DFT results

Ca2BiSb2 (Immm) by optB88-vdW -> mean density of states in a window of roughly ±0.2 eV centred on EF 0.449 states/eV per atom, isotropic shear modulus μ (Hill approximation) 16.44 GPa, Hill-averaged Young's modulus 43.52 GPa, Poisson's ratio (Voigt–Reuss–Hill average) 0.323, vL (polycrystal) 3.348 km s⁻¹, speed of sound (shear waves, polycrystal) 1.710 km s⁻¹
ordered Cd0.5Zn0.5Te (P3m1) by MACE-MPA-0 (machine-learned potential) -> ΔE (vs. R3m phase) 0.13 meV per atom
ordered Ga0.875Al0.125Sb (R3m) by SCAN+rVV10 (remark: doubtful: it includes the strain energy of another functional's geometry) -> formation energy from the elements -0.1 eV per atom
double perovskite NaLa2TaO6, +2% uniaxial strain along [100] by PET-MAD-S 1.6 (machine-learned potential) -> energy difference ΔE with respect to the unstrained lattice 2.489 meV per atom, stress along the uniaxial loading direction (positive for tension) 2.938 GPa
MgSc2Ga (P4/mmm) by DFT (PBEsol) -> bulk modulus B 67 GPa
WC-type niobium mononitride, +1.2% shear strain between [11-20] and [0001] by DFT (PBEsol) -> theoretical Eg 0.0 eV; vs experiment: unstrained NbN (Fm-3m): band gap 0 eV (a metal, no gap)
palmierite-type barium orthovanadate, -1.5% uniaxial strain along [1-100] by r2SCAN meta-GGA -> mean ε_trans 0.458 %
Lu2Ge2O7 (Fd-3m), on the lattice of Lu2Si2O7 by DFT (PBEsol) -> min. optical phonon freq. at Γ (imag. as negative) 79.46 cm-1, average high-frequency dielectric constant 4.367, mean long-wavelength refractive index 2.090, double refraction (ne − no) 0.000
Zr2GaS4 (P2/m) by SG4 -> formation energy from the elements -1.3 eV per atom
CsKS (R-3m) by SCAN (remark: doubtful: it includes the strain energy of another functional's geometry) -> formation energy from the elements -1.2 eV per atom
WGeSi (C2/c) by r2SCAN meta-GGA -> mean density of states in a window of roughly ±0.2 eV centred on EF 0.357 states/eV per atom, orientationally averaged unscreened plasma frequency 3.544 eV, orientation-averaged ρλ product 20.00 10⁻¹⁶ Ω m²
ScCu2GaO4 (P-3m1), at 8 GPa by HSE06 hybrid DFT -> theoretical Eg 2.8 eV
TiSn3S5Se3 (P3m1) by r2SCAN+rVV10 -> bulk modulus B 35 GPa
diniobium nitride (Nb2N) (P6_3/mmc) by HSE12s+SOC -> mean density of states in a window of roughly ±0.2 eV centred on EF 0.471 states/eV per atom
ScIr2In (Fm-3m), on the lattice of ScNi2In by DFT (PBEsol) -> mean density of states in a window of roughly ±0.2 eV centred on EF 0.120 states/eV per atom, orientationally averaged unscreened plasma frequency 2.732 eV, orientation-averaged ρλ product 48.08 10⁻¹⁶ Ω m²
LaAuIn2Si (Imm2) by DFT (PBEsol) -> min. optical phonon freq. at Γ (imag. as negative) -57.02 cm-1
TaWB (Cmcm) by optB86b-vdW -> formation energy from the elements -0.5 eV per atom
Y2ScInN4 (Cmmm), at 2 GPa by r2SCAN meta-GGA -> volume 13 Å³/atom
ordered HgSe0.2Te0.8 (I-4m2) by r2SCAN meta-GGA -> theoretical Eg 0.0 eV
HgHfCl6 (R-3), +4.5% uniaxial strain along [0001] by DFT-LDA -> theoretical minimum direct band gap 1.946 eV
Mo4ZnC2P (P-6m2) by r2SCAN meta-GGA -> mass per unit volume 8.069 g/cm3, average nearest-neighbour interatomic distance 2.247 Å, lattice parameter a 3.117 Å, unit cell dimension c 12.33 Å, Mo-site bond length averaged over the 3 nearest neighbours 2.132 Å
ZnNiSb (F-43m) by r2SCAN+rVV10 -> volume 17 Å³/atom
HfSn3SSe7 (P3m1) by HSE06+D3(BJ) -> theoretical Eg 1.1 eV
zinc germanium nitride (ZnGeN2) (I-42d) by r2SCAN meta-GGA -> electron band mass 0.18 m_0